DFT results

DFT-PBEsol gives Cd-site Ag (site 2 of 3) in ordered Mg0.125Cd0.875S [P3m1] (1 in 14) (remark: doubtful) a net spin moment of the cell of 0.475 μB and a largest spin moment on one atom of 0.089 μB.

DFT-r2SCAN gives Y-site Ca (site 2 of 3) in ordered Mg0.8Zn0.2Y [P4/mmm] (20% Ca) a density of states within about 0.4 eV of the Fermi level of 0.879 states/eV per atom.

DFT-HSE06 predicts that the (100) facet of Mn2CoAl2B2 [Cmmm] (4.3 Å film) has a density of states within about 0.2 eV of the Fermi level of 0.205 states/eV per atom, a spin polarisation near the Fermi level of 41.42 % and a largest spin moment on one atom of 3.616 μB.

DFT-PBEsol gives Pd5Ni7 [C2/m] a density of states within about 0.4 eV of the Fermi level of 1.520 states/eV per atom, a spin polarisation near the Fermi level of -62.60 % and a largest spin moment on one atom of 0.800 μB.

As measured, undoped MgSiP2 (chalcopyrite, I-42d) has a band gap of 2.34 eV (UV-vis-NIR transmittance). HISS predicts that Cl substituting for P in chalcopyrite MgSiP2 [I-42d] (1 in 32) has a calculated widest gap near the Fermi level of 1.395 eV.

PET-OMAD-S (machine-learned potential) predicts that Ag2HgSiS4 [I-42m] has a volume of 21.7 Å³/atom.

HISS+SOC gives Rb4Au2O [C2/m] a calculated smallest direct gap of 2.050 eV and a hole mass (harmonic mean over directions) of 1.363 m_e.

SevenNet-0 (machine-learned potential) gives Ca2IrO4 [Cmmm] a bulk modulus of 93 GPa.

DFT-r2SCAN gives Cu-site Li (site 2 of 3) in CoNi3Cu4 [P4mm] (1 in 16) a lattice constant a of 3.518 Å, a lattice constant c of 7.115 Å, a mean distance from the doped site to its 12 nearest neighbours of 2.514 Å and a change in volume per atom of -0.026 %.

DFT-r2SCAN gives O-site F in LaLuCu2O2Se2 [P4mm] (1 in 8) a calculated widest gap near the Fermi level of 1.484 eV and a calculated gap between filled and empty levels of 0.000 eV.

DFT-r2SCAN gives the (110) facet of TaNb2Mo3 [Amm2] (7.8 Å film) a mean distance to the nearest neighbour of 2.610 Å, a distance between the film's outermost nuclei of 6.448 Å and a shortest distance between two atoms of 2.498 Å.

DFT-r2SCAN gives Ta substituting for Ca (site 2 of 2) in CaPd3Si2 [Imm2] (1 in 6) a substitution energy of 3.61 eV.

DFT-PBEsol predicts that a neutral Al vacancy (site 2 of 2) in TiAl2 [P63/mmc] (36-atom cell, Ti-rich) has a formation energy of 0.44 eV.

HISS predicts that Ta7Ru6B8 [P6/m] has a density of states within about 0.4 eV of the Fermi level of 0.260 states/eV per atom.

MACE-MPA-0 (machine-learned potential) predicts that Zr2MoCu [P4/mmm] has a volume of 18.2 Å³/atom.

DFT-r2SCAN gives the (010) facet of ordered Hf0.5Zr0.5N [Pmmn] (6.8 Å film) a density of states within about 0.2 eV of the Fermi level of 0.324 states/eV per atom.

PET-OMAD-S (machine-learned potential) gives La2Pd2SiAs [P-6m2] a bulk modulus of 92 GPa.

BLYP gives Al-site Pb (site 2 of 3) in La2Au3AgAl4 [C222] (1 in 12) a density of states within about 0.4 eV of the Fermi level of 0.544 states/eV per atom.

r2SCAN+SOC predicts that MgPtIn [I4mm] (remark: doubtful: it includes the strain energy of another functional's geometry) has a formation energy of -0.56 eV/atom.

SCAN+rVV10 gives the (110) facet of LaNbO4 [Cmc21] (7.6 Å film) (remark: doubtful: it includes the strain energy of another functional's geometry) a surface energy of 1.09 J/m2.

DFT-r2SCAN gives a (110)-oriented slab of AuZn2Ga (about 7 Å thick) a density of states within about 0.2 eV of the Fermi level of 0.287 states/eV per atom.

DFT-r2SCAN gives ordered SrCaSi0.25Ge0.75 [I4mm] a density of 3.315 g/cm³, a mean distance to the nearest neighbour of 3.070 Å, a lattice constant a of 7.001 Å, a lattice constant c of 15.47 Å, a mean distance from Ge to its 5 nearest neighbours of 3.059 Å and a mean distance from Si to its 5 nearest neighbours of 3.055 Å.

Measurements on FeB (Pnma) find an ordered moment of 1.1 μB (for Fe, 4 K, magnetisation). MS0 gives FeB [Cmcm] a density of states within about 0.4 eV of the Fermi level of 0.447 states/eV per atom, a spin polarisation near the Fermi level of -34.05 % and a largest spin moment on one atom of 1.773 μB.

Experiment gives V (bcc, Im-3m) a work function of 4.3 eV (photoelectric emission). TM predicts that the (0001) facet of V [Im-3m] (10.6 Å film) has a work function of 4.01 eV.